We ran MACE-MPA-0 (machine-learned potential) on Zr3La4O12 (R-3, rhombohedral) and found that its modulus of rigidity (Hill average) is 66.95 GPa, its Hill-averaged Young's modulus is 172.5 GPa, its elastic constant C11 is 277.8 GPa, its elastic constant C12 is 132.6 GPa, its elastic constant C13 is 86.69 GPa and its elastic constant C33 is 145.1 GPa. We ran HSE06@PBE on Si2GeN4 (P2_1/m, monoclinic) (-2% uniaxial strain along [010]) and found that its computed Eg (direct) is 5.398 eV. When Mo2NbN3 (P-6) (-0.75% uniaxial strain along [0001]) is calculated with DFT-r2SCAN, the mean strain normal to the load axis is 0.214 %. We ran DFT (LDA) on AuIrMn3Mo3 (Pm, monoclinic) and found that its average DOS within approximately ±0.2 eV of the Fermi level is 1.063 states/eV per atom. We ran SevenNet-l3i5 (machine-learned potential) on Ag2PdSn (Pm) (-1% biaxial strain in the (001) plane) and found that its elastic strain energy is 1.131 meV atom⁻¹ and its half-trace of the in-plane stress tensor (compression negative) is -0.988 GPa. We ran DFT-r2SCAN on Y3GeN3O2 (Fmm2, orthorhombic) (on the lattice of La3GeN3O2) (remark: doubtful: a control may not isolate what it is meant to, or may not be quite as described) and found that its computed Eg (direct) is 2.986 eV. When YTaO4 (P-4m2) is calculated with DFT-PBE (remark: without LO-TO splitting), the top zone-centre optical mode is 644 1/cm. Measurements on YTaO4 (M fergusonite (monoclinic)) find a highest zone-centre phonon of 825 cm⁻¹ (Raman-active modes only, Raman spectroscopy). We ran PBE+D3(BJ) on TaAlF5 (Immm) (+3% biaxial strain in the (001) plane) (remark: doubtful) and found that its elastic strain energy is 9.882 meV atom⁻¹. When Au4Pb2P3Sb (Cm) (-1% uniaxial strain along [100]) is calculated with DFT-PBEsol, the lattice parameter a is 11.50 Å, the b lattice parameter is 3.380 Å, the lattice parameter c is 11.69 Å, the density is 10.37 g/cc, the ⟨dNN⟩ is 2.426 Å and the distance from gold to the closest atom in its first coordination shell is 2.280 Å. When Li3N (lithium nitride) (P6/mmm, hexagonal) (+1% biaxial strain in the (0001) plane) is calculated with DFT-PBEsol, the atomic volume is 11 Å³ per atom. Experimentally, unstrained Li3N (P6/mmm) has a volume of 11.36 Å³/atom (diffraction). We ran DFT-PBE on Na3BrI2 (P-3m1) (+3% biaxial strain in the (0001) plane, other dimensions held) and found that its computed Eg is 3.3 eV. When Heusler InAu2Tm is calculated with r2SCAN+rVV10, the average DOS within approximately ±0.2 eV of the Fermi level is 2.291 states/eV per atom, the mean Fermi velocity ⟨vF⟩ is 1.994 10⁵ m/s, the spin polarisation near the Fermi level is -81.31 % and the maximum local spin moment is 1.586 Bohr magnetons. We ran PET-OMAD-S (machine-learned potential) on AlGa3O6 (Cm, monoclinic) (-1.5% biaxial strain in the (010) plane) and found that its atomic volume is 10 Å³ per atom. We ran DFT-PBE on Zr2BiKO6 (P4/mmm, tetragonal) (remark: doubtful) and found that its hole eff. mass (directional harmonic avg.) is 1.742 m0. We ran PBE+D3(BJ) on InTe (indium monotelluride) (P6_3/mmc, hexagonal) (on the lattice of InSe) and found that its lowest optical-branch frequency at the BZ center (negative for an imaginary mode) is 20.11 1/cm. When NbTi3HfN5 (R3m, rhombohedral) (+1% biaxial strain in the (0001) plane, other dimensions held) is calculated with DFT-PBE, the ⟨dNN⟩ is 2.172 Å, the distance from hafnium to the closest atom in its first coordination shell is 2.223 Å and the longest center-to-vertex distance in the Hf coordination polyhedron is 2.229 Å.